Computed values

Q: What does PET-OMAD-S (machine-learned potential) give for Ca2PdIrIn (space group Pmmn) (2 + 2 superlattice)?
A: The cell volume per atom is 22.0 Å³ per atom.

Q: What does SevenNet-0+D3(BJ) (machine-learned potential) give for rhombohedral NbSe₂H (space group R3m, No. 160)?
A: The ΔE_f is -0.71 eV per atom.

Task: estimate the SCAN+rVV10 result for orthorhombic gold difluoride (space group Immm, No. 71) (remark: doubtful: it includes the strain energy of another functional's geometry).
Answer: ΔE_f -0.88 eV per atom

Task: estimate the HSE06+D3 result for trigonal LuYH₂ClI₃ (space group P3m1, No. 156) ((1,1) superlattice).
Answer: calculated electronic band gap 3.97 eV

Task: estimate the GGA-PBEsol result for Mn2FeIr2CoGa2 (space group P-4m2).
Answer: ΔE_f -0.24 eV per atom

Q: What does MACE-MPA-0 (machine-learned potential) give for orthorhombic PtSr₃Ba₂ (space group Immm, No. 71)?
A: The isotropic shear modulus μ (Hill approximation) is 8.49 GPa, the E_Hill is 21.43 GPa, the maximum zone-centre vibrational frequency of the computational cell is 136.6 1/cm, the polycrystalline Poisson's ratio ν (Hill average) is 0.261, the longitudinal sound velocity v_l (polycrystalline) is 2.540 km/s and the transverse acoustic velocity v_T in polycrystalline form is 1.444 km/s.

Q: What does HSE give for PdCuTe2Se2 (space group P2/m) (1 + 1 superlattice)?
A: The calculated electronic band gap is 0.00 eV.

Q: What does GGA-PBEsol give for hexagonal AuSn (space group P6/mmm, No. 191) ((2,2) superlattice)?
A: The cell volume per atom is 22.3 Å³ per atom.
When AuSn (P63/mmc) is measured, the volume is 22.35 Å³/atom (diffraction).

Q: What does GGA-PBEsol give for SrInSnH (space group P3m1)?
A: The m_e* is 0.18 m0.

Task: estimate the LDA result for hexagonal CuIn (space group P6₃/mmc, No. 194).
Answer: density of electronic states g(E) within roughly 0.4 eV on either side of the Fermi level 0.429 states/eV per atom

Q: What does HSE give for tetragonal Al₃Ru₂ (space group I4/mmm, No. 139)?
A: The density of electronic states g(E) within roughly 0.4 eV on either side of the Fermi level is 0.188 states/eV per atom.

Q: What does MACE-MPA-0 (machine-learned potential) give for Nb2Ni3 (space group P4/nmm)?
A: The elastic stiffness coefficient c44 is 85.85 GPa, the maximum zone-centre vibrational frequency of the computational cell is 226.5 1/cm and the polycrystalline Poisson's ratio ν (Hill average) is 0.336.

Task: estimate the SevenNet-l3i5 (machine-learned potential) result for TiPtPdAu (space group I-4m2).
Answer: cell volume per atom 16.0 Å³ per atom

Q: What does r²SCAN give for Pd2AgHg (space group P4/mmm)?
A: The ΔE_f is -0.17 eV per atom.

Q: What does r²SCAN give for orthorhombic Mo₂AsP (space group Pmm2, No. 25) ((1,1) superlattice)?
A: The ΔE_f is -0.48 eV per atom.

Task: estimate the PBEsol+D3(BJ) result for rhombohedral CaAsH (space group R3m, No. 160).
Answer: elastic stiffness coefficient c44 41.89 GPa, maximum zone-centre vibrational frequency of the computational cell 1811 1/cm, polycrystalline Poisson's ratio ν (Hill average) 0.257, longitudinal sound velocity v_l (polycrystalline) 4.841 km/s, transverse acoustic velocity v_T in polycrystalline form 2.770 km/s and θ_D from elastic constants 353.3 K

Task: estimate the HSE result for triclinic In₂AuCuPd₆ (space group P1̄, No. 2) ((2,2) superlattice).
Answer: density of electronic states g(E) within roughly 0.4 eV on either side of the Fermi level 0.278 states/eV per atom

Task: estimate the GGA-PBEsol result for tungsten.
Answer: density of electronic states g(E) within roughly 0.4 eV on either side of the Fermi level 0.491 states/eV per atom, isotropic shear modulus μ (Hill approximation) 157.3 GPa, E_Hill 406.1 GPa, elastic stiffness coefficient c11 548.1 GPa, elastic stiffness coefficient c12 211.3 GPa and elastic stiffness coefficient c44 150.3 GPa
As measured, W (Im-3m) has a shear modulus of 150 GPa (approximate), a Young's modulus of 415 GPa (293 K), a C11 of 501 GPa (bcc, single crystal, 298 K), a C12 of 205.8 GPa (single crystal, 293 K, ultrasonic) and a C44 of 151 GPa (bcc, single crystal, 298 K).

Task: estimate the HSE result for cubic CoWTaTi (space group F4̄3m, No. 216).
Answer: density of electronic states g(E) within roughly 0.4 eV on either side of the Fermi level 0.367 states/eV per atom

Task: estimate the r²SCAN result for ZrNi2Ge2 (space group I4/mmm).
Answer: calculated electronic band gap 0.00 eV

Q: What does PET-OMat-S (machine-learned potential) give for monoclinic ScLuNAs (space group P2/m, No. 10) ((1,1) superlattice)?
A: The ΔE_f is -1.44 eV per atom.

Task: estimate the v2-sregTM result for cubic AlCo₂Ta (space group Fm3̄m, No. 225).
Answer: density of electronic states g(E) within roughly 0.4 eV on either side of the Fermi level 0.249 states/eV per atom, spin polarisation in the vicinity of the Fermi level 94.87 % and maximum site-projected spin moment 1.077 μB
Measurements on it find an ordered moment of 0.75 μB (for Co).

Q: What does HSE give for MoSi2-type Au2Al (space group I4/mmm)?
A: The density of electronic states g(E) within roughly 0.4 eV on either side of the Fermi level is 0.203 states/eV per atom, the isotropic shear modulus μ (Hill approximation) is 31.79 GPa, the E_Hill is 88.86 GPa, the elastic stiffness coefficient c11 is 160.8 GPa, the elastic stiffness coefficient c12 is 133.4 GPa and the elastic stiffness coefficient c13 is 128.0 GPa.

Q: What does MS0 give for Y2GaSn2 (space group Immm) (remark: doubtful: it includes the strain energy of another functional's geometry)?
A: The ΔE_f is -0.71 eV per atom.

Task: estimate the LDA result for trigonal Ga₂Ti₄GeC (space group P3̄m1, No. 164) ((1,1) superlattice) (remark: doubtful: it includes the strain energy of another functional's geometry).
Answer: ΔE_f -0.58 eV per atom

Task: estimate the PBEsol+D3(BJ) result for monoclinic SnZn₂GeAs₄ (space group Pc, No. 7) ((2,2) superlattice) (remark: doubtful: it includes the strain energy of another functional's geometry).
Answer: ΔE_f -0.06 eV per atom

Q: What does revTPSS give for monoclinic Hg₂Zn₃MgS₂Se₄ (space group Cm, No. 8) (remark: doubtful: it includes the strain energy of another functional's geometry)?
A: The ΔE_f is -0.59 eV per atom.

Q: What does HSE give for orthorhombic zirconium titanate (space group Pmma, No. 51) ((2,2) superlattice)?
A: The calculated electronic band gap is 3.62 eV.
In experiments on ZrTiO4 (alloy, Pbcn), the band gap is 3.65 eV (diffuse reflectance at room temperature).

Task: estimate the AM05 result for rock-salt CaO (space group Fm-3m).
Answer: m_e* 0.54 m0
Measurements on CaO (phase not stated) find an electron mass of 0.5 m_e (700 K, Hall mobility).

Task: estimate the SevenNet-0 (machine-learned potential) result for U2SbAsSe2 (space group P21/m) (2 + 2 superlattice).
Answer: bulk modulus B_0 72 GPa

Q: What does GGA-PBEsol give for HfTi2AlN (space group Cmcm)?
A: The ΔE_f is -1.06 eV per atom.

Q: What does GGA-PBEsol give for tetragonal AlZnY₂ (space group P4/mmm, No. 123)?
A: The density of electronic states g(E) within roughly 0.4 eV on either side of the Fermi level is 0.637 states/eV per atom.